r2SCAN run on SnPb3O (space group Pm-3m, no. 221) finished: E_form = -0.32 eV/atom
DD-r2SCANH run on AsAt3 (space group R-3, no. 148) finished: calculated electronic band gap = 2.08 eV
r2SCAN+rVV10 run on PtGe2O4 (space group P21/c) finished: volume = 11.9 Å^3/atom
r2SCAN run on Nb3MnSi2Sn2 (space group P-6m2, no. 187), at the lattice parameters of Nb3TiSi2Sn2 finished: net magnetic moment μ = 0.28 μ_B/atom
PBEsol run on RuFeLaBaO6 (space group P-42c, no. 112) finished: net magnetic moment μ = 0.50 μ_B/atom
r2SCAN+D3(BJ) run on PtSrI6 (space group R-3m, no. 166) finished: calculated direct band gap = 0.469 eV
PBEsol run on AgCoBa2N (space group P4/mmm, no. 123) finished: incompressibility = 63 GPa
HISS run on GeC (space group P3m1, no. 156), under an applied pressure of 4 GPa finished: conduction-band effective mass = 0.46 m0
HISS run on V2U (space group Fd-3m, no. 227), uniaxial strain ε = +4.5% along [001] finished: calculated electronic band gap = 0.00 eV
PBEsol run on BiSc2LiO6 (space group R3, no. 146), -1.5% equibiaxial strain in (0001) finished: conduction-band effective mass = 0.72 m0
vdW-DF run on FeIrO4 (space group I41md) finished: net magnetic moment μ = 0.00 μ_B/atom
PBEsol run on CoScC2 (space group P4/nmm, no. 129) finished: 589 nm reflectivity = 52.25 %, refractive index at 589 nm = 2.819, refractive index at 193 nm = 1.578
HSE06 run on Co2B3 (space group P6_3/mmc, no. 194) finished: E_form = 0.16 eV/atom
TASK run on Al5P2As2Sb (space group C2), on the lattice of Ga5P2As2Sb finished: calculated electronic band gap = 2.13 eV
HSE06 run on RbCs2SbF6 (space group Fm-3m, no. 225) finished: E_onset (α = 10 μm⁻¹) = 5.264 eV, 589 nm reflectivity = 4.535 %, refractive index at 589 nm = 1.541, imaginary part of the refractive index at 589 nm = 0.000, refractive index at 193 nm = 0.799, imaginary part of the refractive index at 193 nm = 0.297
LDA run on C14H8S2 (space group P21/c), on the lattice of C14H8Se2 (remark: doubtful) finished: conduction-band effective mass = 2.79 m0
r2SCAN run on VWSiGe3 (space group C2, no. 5) finished: calculated electronic band gap = 0.00 eV
MS0 run on Au2BaSiSe4 (space group I222, no. 23) finished: calculated direct band gap = 1.464 eV
EAM (force field) run on W (space group Fd-3m, no. 227), +2.25% equibiaxial strain in (001) finished: strain energy per atom = 39.27 meV atom⁻¹, ⟨σ∥⟩ (tension positive) = 14.23 GPa
PBEsol+DMFT run on C16H24I4CuN2 (space group C2, no. 5) (remark: doubtful: the run may have ended in a false, metastable or unconverged electronic or spin state) finished: largest screened d-shell local moment in the paramagnetic phase = 0.045 μ_B, largest instantaneous d-electron local moment = 0.264 μ_B, mass enhancement m*/m = 1.005
TM run on ordered SnPbSe0.5Te1.5 (space group Cmmm, no. 65) finished: volume = 31.3 Å^3/atom
HSE06 run on AgSbSe (space group Pnma, no. 62) finished: longest Sb–neighbour distance in the first coordination sphere = 2.886 angstrom
SevenNet-l3i5 (machine-learned potential) run on Ni7Al (space group I4/mmm) finished: E_form = -0.22 eV/atom
r2SCAN run on Ti3SnN (space group Cmcm) (remark: without LO-TO splitting) finished: top zone-centre optical mode = 598 cm^-1
WC run on rock-salt InP (space group Fm-3m) finished: incompressibility = 84 GPa; vs measured: bulk modulus 130 GPa (NaCl, high-pressure phase, extrapolated to zero pressure, ADXD)
rVV10 run on C5H4As2O3Se2 (space group P-1, no. 2), under an applied pressure of 2 GPa finished: calculated direct band gap = 0.978 eV
r2SCAN run on CdBaSbF (space group P4/nmm, no. 129) (remark: without LO-TO splitting) finished: top zone-centre optical mode = 230 cm^-1
PBEsol run on V2Sr3O8 (space group R-3m, no. 166) finished: volume = 13.9 Å^3/atom; vs measured: volume 14.10 Å³/atom (diffraction)
r2SCAN run on Ta3B4 (space group Immm, no. 71) finished: volume = 10.3 Å^3/atom; vs measured: volume 10.30 Å³/atom (diffraction)
PBEsol run on NiFe3Zr2 (space group R-3m, no. 166) (remark: not the ground state) finished: near-Fermi-level density of states (DOS, window half-width ≈ 0.2 eV) = 1.107 states/eV per atom, near-EF spin polarization = -4.61 %, max. atomic spin moment ms = 1.140 μ_B
v2-sregTM run on C40 TaSi2 (space group P6422), +1.5% biaxial strain in the (0001) plane finished: near-Fermi-level density of states (DOS, window half-width ≈ 0.2 eV) = 0.334 states/eV per atom
r2SCAN run on laitakarite (Bi4Se3) finished: calculated electronic band gap = 0.00 eV